DFT results

At the r2SCAN+rVV10 level, cesium thallium trichloride (CsTlCl3) in R-3, #148 shows a volume of 33.5 A^3/atom.

According to GGA-PBE, Ni3S8 in R-3, #148 has a volume of 16.1 A^3/atom.

According to r²SCAN, Ca2Fe2RuO8 in C2 has a volume of 12.2 A^3/atom.

Measurements on Li2BeF4 (R-3) find a volume of 10.82 Å³/atom (diffraction). According to GGA-PBEsol, dilithium tetrafluoroberyllate (Li2BeF4) in Fd-3m, #227 has a volume of 8.3 A^3/atom.